First-principles data

Compound, Space group, Case, expt., Method, Result
wurtzite BeSe, P63mc, -, "BeSe (zinc blende (B3), F-43m): bulk modulus 92.2 GPa (powder, 300 K)", PBEsol, K0 79 GPa
cubic GeTe, -, -, -, r²SCAN+rVV10, total energy with respect to the R3m structure 25.91 meV per atom
Zr4N4SO, Cm, -, -, PBE, electron effective mass m* 0.65 m0
CdIn2Se4, P-42m, +0.5% biaxial strain in the (001) plane, -, PBEsol, mean atomic volume 28.4 A^3/atom